DFT results

[r2SCAN] Zn3Hg2Se4Te (R3m, no. 160), (0001)-plane biaxial strain: -1%: cell volume per atom = 26 Å³/atom
[LDA] ordered LaP0.5Sb0.5 (P4/mmm, no. 123): cell volume per atom = 30 Å³/atom
[MACE-MPA-0 (machine-learned potential)] In2Ag3Au (Amm2, no. 38): cell volume per atom = 20 Å³/atom
[PBEsol] MgCdZnTe2Se (C2): cell volume per atom = 29 Å³/atom
[PBEsol] NbV (Cmmm, no. 65): cell volume per atom = 15 Å³/atom
[SevenNet-l3i5+D3(BJ) (machine-learned potential)] Li2Ga2Se3S (C2): cell volume per atom = 22 Å³/atom
[rMS-RPBEl] W5Ta4 (P-3m1, no. 164): cell volume per atom = 17 Å³/atom
[LDA] ZrHfCS (P-6m2, no. 187): cell volume per atom = 14 Å³/atom
[HSE06] potassium tetrahydrogallate (F-43m, no. 216): cell volume per atom = 17 Å³/atom; vs experimental value: KGaH4 (Pnma): volume 15.26 Å³/atom (diffraction)
[r2SCAN] GaAu2Y3 (P4/mmm, no. 123), uniaxial strain ε = -0.75% along [100]: cell volume per atom = 23 Å³/atom
[PET-OMAD-S+D3(BJ) (machine-learned potential)] Be3Zn2Te5 (I-4m2, no. 119): cell volume per atom = 24 Å³/atom
[r2SCAN] Ga5Al3Sr2S14 (P1, no. 1): cell volume per atom = 25 Å³/atom
[HSE06] Zn2NbZr3 (P4/mmm, no. 123): cell volume per atom = 19 Å³/atom
[HSE06] Al3Ni2Ru (P4/mmm, no. 123): cell volume per atom = 12 Å³/atom
[LDA] B1 burnt lime, under 8 GPa pressure: cell volume per atom = 12 Å³/atom; vs experimental value: CaO (Fm-3m) at ambient pressure: volume 13.95 Å³/atom (298 K, diffraction)
[SCAN+rVV10] La2OS2 (Ibam, no. 72): cell volume per atom = 22 Å³/atom
[SevenNet-l3i5 (machine-learned potential)] Zr2CN (P4mm): cell volume per atom = 13 Å³/atom
[MACE-MPA-0 (machine-learned potential)] ScZnGaAl (Pmmm): cell volume per atom = 17 Å³/atom
[EAM (force field)] MoTa2Zr (P4/mmm, no. 123) (remark: doubtful: it relaxed to a cell whose proportions differ from the given one's by over 8%): cell volume per atom = 18 Å³/atom
[PBEsol+D3(BJ)+U] SnHgAgCuS4 (I-4, no. 82): cell volume per atom = 22 Å³/atom
[GFN1-xTB (tight binding)] cubic aluminum monophosphide, (110)-plane biaxial strain: -0.5%: cell volume per atom = 21 Å³/atom
[WC] LiAg2Al3Te6 (P31m): cell volume per atom = 26 Å³/atom
[HSE06] Al2ZrSi (I4/mmm, no. 139): cell volume per atom = 17 Å³/atom
[LDA] PdF2-type magnesium difluoride: cell volume per atom = 10 Å³/atom; vs experimental value: MgF2 (P42/mnm): volume 10.87 Å³/atom (diffraction)